DFT results

At the EAM (force field) level, Ti₂W₂NiCu₃ intermetallic in #107 (remark: doubtful: it relaxed to a cell whose proportions differ from the given one's by over 8%) shows a min. optical phonon freq. at Γ (imag. as negative) of 101.2 cm-1.
According to DFT-PBEsol, Nb₂Ir₃Co₃ intermetallic in #115 has a density of 14.77 g/cm³, a mean NN distance of 2.628 Å, a cell parameter a of 3.746 Å, a cell parameter along the c axis of 7.525 Å and an average of the 12 shortest interatomic distances from the Ir site of 2.660 Å.
At the DFT-PBEsol level, HfSi (hafnium silicide) in #65 (cell parameters taken from TiSi) shows an electronic density of states near the Fermi level (within about 0.2 eV) of 0.309 states/eV per atom and an avg. Fermi velocity vF of 7.156 10⁵ m/s.
In the lab, InCl (P213) shows a volume of 29.56 Å³/atom (diffraction). At the DFT-PBEsol level, InCl in Cmcm shows a V/N of 27.5 Å^3/atom.
At the DFT-HSE06 level, TaNb3N4 in C2 shows a computed energy band gap of 0.92 eV.
Experiment gives AgCrS2 (R3m) an ordered moment of 2.66 μB (for Cr, at 1.5 K, by neutron diffraction, on a powder). According to DFT-PBEsol, AgCrS₂ (silver chromium sulfide) in #164 has an elastic stiffness constant C44 of 5.76 GPa, a maximum local spin moment of 2.847 μB and a Poisson's ratio (Voigt–Reuss–Hill average) of 0.420.
According to DFT (LDA), PbGe7 in Pmm2 has an electronic density of states near the Fermi level (within about 0.4 eV) of 0.117 states/eV per atom.
At the PET-OMAD-S (machine-learned potential) level, PtInAl in F-43m shows a B0 of 113 GPa.
At the r²SCAN+rVV10 level, B2 N6 Sc3 Y1 in #8 (-3% (100) biaxial strain, out-of-plane dimension fixed) shows an electron band mass of 1.01 mₑ.
According to DFT-PBE, an isolated sheet of CuI (copper iodide) (uniaxially strained in-plane by +1.5%, normal to a shortest lattice vector) has an E_vac − E_VBM of 4.77 eV.
At the PET-OMAD-S (machine-learned potential) level, PbZnTe2 in P-4m2 (remark: doubtful: the cell is unstable against strain in DFT) shows an elastic stiffness constant C11 of 43.49 GPa, an elastic stiffness constant C12 of 20.66 GPa, an elastic stiffness constant C13 of 32.16 GPa, an elastic stiffness constant C33 of 57.94 GPa and an elastic stiffness constant C44 of -25.88 GPa.
At the DFT-PBEsol level, MgCdZn₄O₆ (magnesium cadmium zinc oxide) in #10 (remark: doubtful) shows a static εr of 24.9.
According to DFT-PBE, Ge1 Ir1 Pt1 Si1 in #6 (+3.6% (001) biaxial strain, out-of-plane dimension fixed) has a mean NN distance of 2.471 Å, a shortest Si–X distance (X in the first shell) of 2.421 Å and a distance from silicon to the furthest atom in its first coordination sphere of 3.031 Å.
At the DFT-PBEsol level, KSn₂Br₅ (potassium tin bromide) in #140 shows a V/N of 30.8 Å^3/atom.
According to PBE+D3(BJ), ordered MoS₀.₅Se₁.₅ in #187 (-1.5% (0001) biaxial strain, out-of-plane dimension fixed) has a reciprocal of the direction-averaged inverse hole effective mass of 1.256 mₑ, an E(ε) − E(0) of 7.003 meV atom⁻¹ and a mean biaxial stress (tension positive) of -3.837 GPa.
At the rev-vdW-DF2 level, Y2Ge2Te5 in P-3m1 shows a density of 5.738 g/cm³, a mean NN distance of 2.991 Å, a cell parameter a of 4.297 Å, a cell parameter along the c axis of 17.39 Å and an average of the 6 shortest interatomic distances from the Y site of 3.087 Å.
At the GW (G0W0 from PBE) level, Pb₂AlTaO₆ (lead aluminum tantalum oxide) in #123 shows a computed energy band gap of 2.85 eV.
At the r²SCAN+D3(BJ) level, HfSnS4 in P-3m1 (+1.6% uniaxial strain along [11-20], other dimensions held) shows an E(ε) − E(0) of 2.411 meV atom⁻¹ and a σ_uniaxial (tensile > 0) of 2.221 GPa.
According to DFT (LDA), a sheet of ReSSe (on the lattice of WSSe) has a vacuum work function of 4.85 eV.
At the DFT-PBEsol level, ZrNbN2 in P4/mmm shows a V/N of 11.1 Å^3/atom.
According to DFT-PBEsol, C3 Ge1 O8 in #5 (+4.5% isotropic strain within the (001) plane) has a reciprocal of the direction-averaged inverse hole effective mass of 2.016 mₑ, an E(ε) − E(0) of 16.31 meV atom⁻¹ and a mean biaxial stress (tension positive) of 6.604 GPa.
At the SevenNet-0 (machine-learned potential) level, MgCo₂O₃ (magnesium cobalt oxide) in #44 (remark: not the ground state) shows a B0 of 108 GPa.
At the PET-OMat-S (machine-learned potential) level, CdCu₂O₃ (cadmium copper oxide) in #119 shows a min. optical phonon freq. at Γ (imag. as negative) of 89.17 cm-1.
At the PBE0 level, O2 Sc2 Te1 in #139 shows a computed Eg (direct) of 3.179 eV.